Task: estimate the MACE-MPA-0 (machine-learned potential) result for MnFe$_{2}$Co [P$\bar{6}$m2].
Answer: bulk modulus 152 GPa

Experiment gives InSb (F-43m) a volume of 33.85 Å³/atom (diffraction).
Task: estimate the r2SCAN meta-GGA result for wurtzite indium(III) antimonide.
Answer: volume 35.2 Å³ per atom

Task: estimate the LAK result for ordered In$_{0.75}$Ga$_{0.25}$P [Pmmm].
Answer: DOS near E$_{F}$ (about ±0.2 eV) 0.333 states/eV per atom

Measurements on TiO2 (I41/amd) find a band gap of 3.2 eV (anatase, bulk value).
Q: What does r2SCAN meta-GGA give for anatase (titania)?
A: The computed band gap is 2.53 eV.

Task: estimate the SevenNet-l3i5+D3(BJ) (machine-learned potential) result for Cu$_{2}$ZnSnS$_{3}$Se [C2].
Answer: heat of formation -0.48 eV/atom

Task: estimate the GGA-PBE result for MgMnO2 [R3m].
Answer: magnetic moment 1.25 μ_B/atom

Q: What does GGA-PBEsol give for 3R-silver indium oxide?
A: The arithmetic mean of the Voigt and Reuss shear moduli is 31.62 GPa, the aggregate Young's modulus Y (VRH) is 87.43 GPa, the single-crystal elastic constant C11 is 170.5 GPa, the single-crystal elastic constant C12 is 73.09 GPa and the single-crystal elastic constant C13 is 90.65 GPa.

Q: What does MACE-MPA-0 (machine-learned potential) give for Ag$_{5}$CuSn$_{2}$ [Pmm2] (+1.5% [100] uniaxial strain, lateral dimensions fixed)?
A: The E$_{strained}$ − E$_{unstrained}$ is 1.171 meV per atom and the uniaxial tensile stress (negative in compression) is 1.286 GPa.

Task: estimate the GGA-PBEsol result for Pb3SnTi2O9 [P4mm] (-1% biaxial strain in the (001) plane).
Answer: E$_{strained}$ − E$_{unstrained}$ 0.392 meV per atom and average in-plane stress (σ$_{xx}$ + σ$_{yy}$)/2 (tensile > 0) -0.586 GPa

In experiments on unstrained CuInSe2 (I-42d), the highest zone-centre phonon is 212 cm⁻¹ (unpolarised far-infrared reflectivity).
Task: estimate the PET-MAD-S 1.6 (machine-learned potential) result for CuInSe2 [P3m1] (+1% biaxial strain in the (0001) plane) (remark: without LO-TO splitting).
Answer: highest optical phonon frequency at Γ 233 cm^-1

Q: What does GFN1-xTB (tight binding) give for Nb4Se3 [R-3m]?
A: The volume is 18.5 Å³ per atom.

Q: What does GGA-PBE give for LuCo$_{2}$SnGe [I4mm]?
A: The volume is 17.3 Å³ per atom.

Experiment gives Ag3SnP7 (P21/m) a = 6.36, b = 11.071, c = 6.518 Å (diffraction structure determination, on the paper's own axes).
Q: What does r2SCAN meta-GGA give for Ag3SnP7 [P21/m] (+1% biaxial strain in the (001) plane)?
A: The lattice parameter along the a axis is 6.441 Å, the cell parameter along the b axis is 11.25 Å, the c-axis lattice parameter is 6.513 Å, the density ρ is 4.894 g cm⁻³, the average nearest-neighbor distance ⟨d$_{NN}$⟩ is 2.317 Å and the shortest center-to-vertex distance in the Sn coordination polyhedron is 2.635 Å.

Task: estimate the PET-MAD-S 1.6+D3(BJ) (machine-learned potential) result for WSSe [P$\bar{3}$m1] (+2.4% uniaxial deformation along [1$\bar{1}$00]).
Answer: volume 19.6 Å³ per atom

Task: estimate the GGA-PBEsol result for Cs2SeBr6 [Fm-3m].
Answer: computed band gap 1.72 eV

Task: estimate the PET-MAD-S 1.6 (machine-learned potential) result for Al$_{3}$NP$_{2}$ [P3m1].
Answer: volume 16.9 Å³ per atom

Q: What does GGA-PBEsol give for ThFe$_{2}$ [Fd$\bar{3}$m] (remark: without LO-TO splitting)?
A: The highest optical phonon frequency at Γ is 257 cm^-1.

Q: What does GGA-PBEsol give for ordered AlSb$_{0.25}$As$_{0.75}$ [P$\bar{4}$3m]?
A: The m$_{h}$* (harmonic average over directions) is 0.197 m₀, the arithmetic mean of the Voigt and Reuss shear moduli is 36.05 GPa, the aggregate Young's modulus Y (VRH) is 91.61 GPa, the single-crystal elastic constant C11 is 99.48 GPa and the single-crystal elastic constant C12 is 50.09 GPa.

Task: estimate the rVV10 result for ScGe2SbTe5 [P3m1].
Answer: minimum optical phonon frequency ω$_{min}$ at the Γ point (imaginary modes negative) 11.28 cm^-1

Task: estimate the rev-vdW-DF2 result for Li2AuSn [F-43m].
Answer: DOS near E$_{F}$ (about ±0.2 eV) 0.256 states/eV per atom and Fermi velocity averaged over the Fermi surface 10.54 10⁵ m/s

Task: estimate the vdW-DF2 result for AuHgSn8 [C222] (-0.8% uniaxial strain along [100]).
Answer: computed band gap 0.00 eV

Q: What does HSE06@PBE give for ordered ZnS$_{0.75}$Se$_{0.25}$ [P3m1]?
A: The computed direct band gap is 2.734 eV.

Task: estimate the GGA-PBE result for PbGeCO [P3m1] (remark: doubtful).
Answer: DOS near E$_{F}$ (about ±0.2 eV) 0.152 states/eV per atom

Q: What does SevenNet-0 (machine-learned potential) give for PbTi$_{2}$SiO$_{8}$ [P3m1]?
A: The minimum optical phonon frequency ω$_{min}$ at the Γ point (imaginary modes negative) is -125.1 cm^-1.

Task: estimate the HSEsol result for Al2PSb [R3m] (at 1 GPa).
Answer: computed direct band gap 1.076 eV

When GeO2 (P3221) is measured, the band gap is 6.6 eV (hexagonal, quartz type).
Task: estimate the PBE0 result for alpha-quartz GeO2 [P3221].
Answer: computed band gap 5.84 eV

Task: estimate the DFT-LDA result for sodium germanate [Cmc2$_{1}$] (pressure: 15 GPa).
Answer: CBM effective mass 0.43 m₀

Q: What does MACE-MPA-0 (machine-learned potential) give for Na$_{2}$HCl [R$\bar{3}$m] (ε$_{biax}$ = -0.8% in the (0001) plane)?
A: The volume is 18.2 Å³ per atom.

Task: estimate the GGA-PBE result for ordered ZrSe$_{0.75}$S$_{0.25}$ [Pm$\bar{3}$m].
Answer: minimum optical phonon frequency ω$_{min}$ at the Γ point (imaginary modes negative) -151.5 cm^-1

Task: estimate the GGA-PBEsol result for ordered Zr$_{0.75}$Ti$_{0.25}$O$_{2}$ [Pm$\bar{3}$m].
Answer: volume 10.4 Å³ per atom

In experiments on NiFe (alloy, Fm-3m), the ordered moment is 2.6 μB (for Fe, neutron diffuse scattering).
Task: estimate the MS2 result for NiFe [R$\bar{3}$m].
Answer: DOS near E$_{F}$ (about ±0.2 eV) 0.849 states/eV per atom, Fermi velocity averaged over the Fermi surface 3.789 10⁵ m/s, spin polarization ratio near the Fermi energy -64.40 % and largest local magnetic moment (spin contribution) 2.637 μ_B

Task: estimate the DFT-LDA result for ordered Ta$_{0.5}$Nb$_{0.5}$Al$_{3}$ [C2/m] (pressure: 2 GPa).
Answer: DOS near E$_{F}$ (about ±0.2 eV) 0.133 states/eV per atom